Within PBE, ordered Ge$_{0.5}$Si$_{0.5}$S$_2$ [I-4, tetragonal] (under uniaxial strain of +1.2% in the [110] direction) is found to have an energy relative to the unstrained cell of 0.263 meV/atom and a uniaxial stress, positive in tension of 0.291 GPa. Within MACE-MPA-0 (machine-learned potential), ordered AgGa$_{0.5}$Al$_{0.5}$O$_2$ [P-3m1, trigonal] is found to have a shear modulus (Hill average) of 61.74 GPa, a Young's modulus (Hill average) of 162.6 GPa, an elastic constant C11 of 241.5 GPa, an elastic constant C12 of 86.51 GPa, an elastic constant C13 of 67.08 GPa and an elastic constant C33 of 439.3 GPa. Within PBE, BaSrOS [P4/mmm, tetragonal] is found to have an elastic constant C33 of 93.94 GPa, an elastic constant C44 of 26.56 GPa, a Poisson's ratio (Hill average) of 0.238, a longitudinal speed of sound in a polycrystal of 4.719 km/s, a transverse speed of sound in a polycrystal of 2.767 km/s and an elastic Debye temperature of 309.7 K. Within r2SCAN, HfTa$_2$WC$_4$ [R3m, rhombohedral] (ε$_{biax}$ = -3% in the (0001) plane) is found to have a volume of 10.8 Å³ per atom. Within SCAN, Sn$_2$GePb [P3m1, trigonal] ([0001] axis strained by -3%, remaining dimensions unchanged) is found to have a density of states within about 0.2 eV of the Fermi level of 0.158 states/eV per atom, a mean Fermi velocity of 4.027 10⁵ m/s and a uniaxial stress, positive in tension of -2.757 GPa. Within revPBE, Ag2CuSn [P21/m] (+1% biaxial strain in the (001) plane) is found to have a density of states within about 0.2 eV of the Fermi level of 0.250 states/eV per atom. Within PW91, spinel CoRh$_2$O$_4$ (pressurized to 4 GPa) is found to have a net magnetic moment of 0.43 μB per atom. Within r2SCAN+rVV10, AgSbTe$_2$ [P4$_2$/mmc, tetragonal] is found to have a computed band gap of 0.00 eV. In the lab, AgSbTe2 (Fm-3m) shows a band gap of 0.01 eV (very narrow gap, indirect). rock-salt HfC [Fm-3m] was studied in PBE+SOC, where its density of states within about 0.2 eV of the Fermi level equals 0.134 states/eV per atom. ordered ZrGe$_{0.5}$Si$_{0.5}$Te$_4$ [Pmmm, orthorhombic] was studied in PBEsol, where its density of states within about 0.4 eV of the Fermi level equals 0.602 states/eV per atom. CsRbFe4As4 [Cmmm] was studied in PET-OMat-S (machine-learned potential) (remark: without LO-TO splitting), where its highest zone-center phonon frequency equals 295 cm⁻¹. Within PBE, fcc Cu is found to have a bulk modulus of 147 GPa. In the lab, it shows a bulk modulus of 140 GPa (fcc). Fe$_5$Ni$_3$ [C2, monoclinic] (under uniaxial strain of -3% in the [010] direction) was studied in PBEsol, where its net magnetic moment equals 1.76 μB per atom. In experiments on unstrained Fe0.625Ni0.375 (alloy), the saturation moment per atom is 1.914 μB (2 K, mean moment, mainly fcc). ordered Cd$_{0.5}$Zn$_{0.5}$Se$_{0.5}$Te$_{0.5}$ [P3m1, trigonal] (ε$_{biax}$ = +0.75% in the (11-20) plane) was studied in HSE06, where its computed band gap equals 1.47 eV. PbCl$_2$ [P4$_2$/mnm, tetragonal] was studied in HSE06@PBE, where its computed smallest direct gap equals 4.019 eV. In experiments on PbCl2 (orthorhombic, Pnma), the band gap is 4.88 eV (298 K). HfSiO$_4$ [P2, monoclinic] was studied in PBEsol, where its volume equals 16.5 Å³ per atom. Measurements on HfSiO4 (I41/amd) find a volume of 10.73 Å³/atom (diffraction). V3Co [Pm-3n] was studied in PBE, where its lattice constant a equals 4.648 Å, its density equals 7.004 g/cm³ and its mean distance to the nearest neighbour equals 2.393 Å. In the lab, it shows a = 4.675 Å (cubic). Within LDA, AgAlO$_2$ [P3m1, trigonal] is found to have a lowest optical phonon at the zone centre (negative if imaginary) of 38.63 cm⁻¹. Within LDA, In$_5$GaN$_6$ [Cm, monoclinic] (under uniaxial strain of +1.6% in the [001] direction) is found to have a lattice constant a of 12.58 Å, a lattice constant b of 3.418 Å, a lattice constant c of 8.305 Å, a density of 7.016 g/cm³, a mean distance to the nearest neighbour of 2.066 Å and a shortest distance from N to its first shell of neighbours of 1.955 Å. Within GW (G0W0 from PBE), SiO2 [P6222] (+1.5% biaxial strain in the (10-10) plane) is found to have a computed smallest direct gap of 8.739 eV. In experiments on unstrained SiO2 (P42/mnm), the optical gap is 8.75 eV (single crystal, 290 K, optical absorption threshold). Within PBEsol, PdSi [Pm-3m, cubic] is found to have a bulk modulus of 178 GPa. A two-dimensional (2D) nanosheet of ordered W$_{0.5}$Mo$_{0.5}$Te$_2$ (in-plane ε$_{xx}$ = ε$_{yy}$ = +1.6%) was studied in PBE, where its electron affinity equals 3.92 eV. YAgOTe [P3m1, trigonal] was studied in MACE-MPA-0 (machine-learned potential) (remark: doubtful: it relaxed to a cell whose proportions differ from the given one's by over 8%), where its volume equals 23.5 Å³ per atom. Within PET-OMat-S (machine-learned potential), Ti7Nb2 [P-6m2] (+0.8% uniaxial strain along [0001]) is found to have a volume of 17.6 Å³ per atom. PbY2Ta2O9 [I4/mmm] (at 4 GPa) was studied in PBEsol, where its hole mass (harmonic mean over directions) equals 0.884 m_e. PdPtCo2O4 [C2/m] (+1% biaxial strain in the (010) plane) was studied in LDA (remark: doubtful), where its energy relative to the unstrained cell equals 3.058 meV/atom. Within r2SCAN, AlBAs$_2$ [R3m, rhombohedral] (remark: without LO-TO splitting) is found to have a highest zone-center phonon frequency of 638 cm⁻¹. InGa$_4$AlAs$_6$ [R3, rhombohedral] was studied in PBEsol, where its hole mass (harmonic mean over directions) equals 0.081 m_e. ZrO2 [P42/nmc] (+2.4% uniaxial strain along [001]) was studied in rigid-ion Morse (force field) (remark: doubtful: this method may have relaxed the cell to another structure than the given one), where its lowest optical phonon at the zone centre (negative if imaginary) equals 410.9 cm⁻¹. Within PET-OMat-S (machine-learned potential), TaZrCN [P3m1] is found to have a shear modulus (Hill average) of 111.1 GPa, a Young's modulus (Hill average) of 288.5 GPa, an elastic constant C11 of 414.1 GPa, an elastic constant C12 of 144.3 GPa, an elastic constant C13 of 112.7 GPa and an elastic constant C33 of 593.0 GPa. Within WC, ordered Si$_{0.5}$Ge$_{0.5}$ [P3m1, trigonal] is found to have a computed band gap of 0.43 eV. Experiment gives Si0.5Ge0.5 (alloy, amorphous) an optical gap of 1.43 eV (film, hydrogenated a-Si,Ge:H, about 50 at.% Ge, magnetron sputtered, Tauc plot). CdZnSSe [P3m1] (at 2 GPa) was studied in MACE-MPA-0+D3(BJ) (machine-learned potential), where its volume equals 23.0 Å³ per atom.